| Crystal | Symmetry | Method | Remark | Result | measured |
|---|---|---|---|---|---|
| ILaO₄S | #2 | BEEF-vdW | - | density ρ 4.58 g cm⁻³ | - |
| Na₂P₂Pd | #14 | r²SCAN+rVV10 | - | density ρ 4.00 g cm⁻³; energy relative to competing phases 13 meV per atom; cohesive energy of the solid 3.33 eV/atom | - |
| NaPZn | #62 | LAK | - | E_f -0.5 eV/atom | - |
| Fe₃Ge₂Mn | #189 | DFT (r2SCAN) | - | volume per atom 13 A^3/atom | - |
| B₆ScTiW₂ | #109 | DFT (r2SCAN) | - | volume per atom 10 A^3/atom | - |
| Cu₃KS₂ | #164 | DFT (PBE) | - | volume per atom 25 A^3/atom | Cu3KS2 (C2/m): volume = 18.23 Å³/atom (diffraction) |
| AlCeCu₂Ni₂ | #65 | DFT (r2SCAN) | the magnetic order is undecided | net magnetization 0.0 μ_B/atom | - |
| BaCa₂O₆ | #193 | DFT (r2SCAN) | - | volume per atom 16 A^3/atom | - |
| CrO₈P₂Th | #2 | r²SCAN+U | - | density ρ 5.69 g cm⁻³; energy relative to competing phases 30 meV per atom | - |
| CdHgHo | #71 | DFT (r2SCAN) | - | volume per atom 23 A^3/atom | - |
| CoI₄Na₂ | #121 | DFT (r2SCAN) | - | density ρ 3.23 g cm⁻³; energy relative to competing phases 51 meV per atom; cohesive energy of the solid 2.62 eV/atom | - |
| H₉Zr₈ | #216 | DFT (PBEsol) | - | net magnetization 0.0 μ_B/atom | - |